First-principles data

PBEsol run on zincblende AlP [F-43m, cubic], -2.4% biaxial strain in (111), no Poisson relaxation finished: calculated smallest direct gap = 3.383 eV; vs lab value: unstrained AlP (F-43m): smallest direct gap = 3.55 eV (300 K)
r2SCAN run on tetragonal GaRu2Hf [P4/mmm, tetragonal] finished: resistivity times mean free path, ρλ (in the basal plane) = 12.87 10⁻¹⁶ Ω m², resistivity times mean free path, ρλ (along c) = 8.867 10⁻¹⁶ Ω m²
SCAN run on TaNbAs4 [Cm] (remark: doubtful: it includes the strain energy of another functional's geometry) finished: formation energy = -0.55 eV per atom
r2SCAN run on cubic VK3Se4 [I-43m, cubic] finished: volume = 31.3 Å³ per atom
PBEsol run on tetragonal Rh2CaSrGe2 [P4mm, tetragonal] finished: phonon-limited resistivity at 300 K = 36.2 μΩ cm
PBEsol run on orthorhombic PdNi3La2As4 [C222, orthorhombic] finished: volume = 17.3 Å³ per atom
PBEsol run on Zr3Ti3CoSe2 [P-62m] finished: density of states within about 0.2 eV of the Fermi level = 0.743 states/eV per atom, shear modulus (Hill average) = 79.60 GPa, Young's modulus (Hill average) = 201.9 GPa, elastic constant C11 = 235.4 GPa, elastic constant C12 = 90.50 GPa, elastic constant C13 = 105.4 GPa
evGW0@r2SCAN run on monoclinic TaLaBa2O6 [C2/m, monoclinic], -2% (001) biaxial strain finished: calculated smallest direct gap = 5.556 eV
HISS run on orthorhombic TaIn2AsO8 [Cmmm, orthorhombic] (remark: without LO-TO splitting) finished: highest zone-center phonon = 874 cm⁻¹
PBEsol run on CoNiGe2Si2 [R-3m] finished: lowest optical phonon at the zone centre (negative if imaginary) = 90.44 cm⁻¹
PBEsol run on B2 CuPd (remark: doubtful: the average over energy may be far from the value at the Fermi level itself, and can even change the other way) finished: density of states within about 0.2 eV of the Fermi level = 1.032 states/eV per atom
HSE06 run on monoclinic Cu2Au [C2/m, monoclinic] finished: volume = 14.0 Å³ per atom
PET-OMat-S (machine-learned potential) run on Nb2NiAl3 [R-3m] (remark: without LO-TO splitting) finished: highest zone-center phonon = 517 cm⁻¹
PET-OMAD-S (machine-learned potential) run on Ta3Mo5 [P-4m2] finished: shear modulus (Hill average) = 76.16 GPa, Young's modulus (Hill average) = 205.9 GPa, elastic constant C11 = 328.1 GPa, elastic constant C12 = 204.6 GPa, elastic constant C13 = 164.0 GPa, elastic constant C33 = 366.9 GPa
N12 run on GaAl3N3As [P3m1] finished: volume = 12.6 Å³ per atom
LDA run on CdZn4SSe4 [I-4m2] finished: electron effective mass = 0.09 electron masses
HSE06 run on tetragonal TiCa2O4 [I4/mmm, tetragonal] finished: density = 3.682 g/cm³, mean distance to the nearest neighbour = 2.019 Å, lattice constant a = 3.816 Å, lattice constant c = 11.89 Å, mean distance from the Ti site to its 6 nearest neighbours = 1.925 Å
r2SCAN run on trigonal TiCrSi3C5 [P3m1, trigonal] finished: largest spin moment on one atom = 1.936 μB
rev-vdW-DF2 run on hexagonal N [P63/mmc, hexagonal], +4.5% axial strain in the [11-20] direction (remark: without LO-TO splitting) finished: highest zone-center phonon = 2366 cm⁻¹; vs lab value: unstrained N2 (Pa-3): highest zone-centre phonon = 2328 cm⁻¹ (Raman)
PET-MAD-S 1.6 (machine-learned potential) run on tetragonal AgAuPdY [I-4m2, tetragonal] finished: lowest optical phonon at the zone centre (negative if imaginary) = 95.19 cm⁻¹
HISS run on CdZn2S2Se [C222], +0.5% biaxial strain in the (001) plane finished: volume = 20.2 Å³ per atom
r2SCAN run on BeLi2SiTe4 [I-4] finished: density = 4.228 g/cm³, mean distance to the nearest neighbour = 2.544 Å, lattice constant a = 6.313 Å, lattice constant c = 11.07 Å, mean distance from the Li site to its 4 nearest neighbours = 2.774 Å
MACE-MPA-0 (machine-learned potential) run on tetragonal GaMn2AgTe4 [I-42m, tetragonal] (remark: not the ground state; without LO-TO splitting) finished: highest zone-center phonon = 179 cm⁻¹
EAM (force field) run on tetragonal Cu2AlNi [I-4m2, tetragonal] finished: lowest optical phonon at the zone centre (negative if imaginary) = 158.9 cm⁻¹
HSEsol run on tetragonal Zn6AuPdIr4 [I4/mmm, tetragonal] finished: calculated band gap = 0.00 eV
GAM run on trigonal Ga3In3P4Sb2 [P3m1, trigonal], under +4.5% shear between [11-20] and [1-100] finished: energy relative to the unstrained cell = 5.732 meV/atom, shear stress = 1.375 GPa
r2SCAN+D3(BJ)-ATM+SOC run on rhombohedral Ga3In2P3As2 [R3m, rhombohedral] finished: volume = 23.2 Å³ per atom
r2SCAN run on Zr2CO [P4/mmm] (remark: without LO-TO splitting) finished: highest zone-center phonon = 516 cm⁻¹
LDA run on cubic Cu3Ni [Pm-3m, cubic] finished: formation energy = 0.01 eV per atom
HSE06 run on CrNi2Ag [P4/mmm], at 10 GPa (remark: without LO-TO splitting) finished: highest zone-center phonon = 319 cm⁻¹
PBEsol0 run on monoclinic Al2CdZnAs2O2 [P21, monoclinic] finished: volume = 17.1 Å³ per atom
r2SCAN+rVV10 run on tetragonal Al4Co5Ge [P4/mmm, tetragonal], [001] axis strained by +1%, remaining dimensions unchanged finished: magnetic moment = 0.18 μB per atom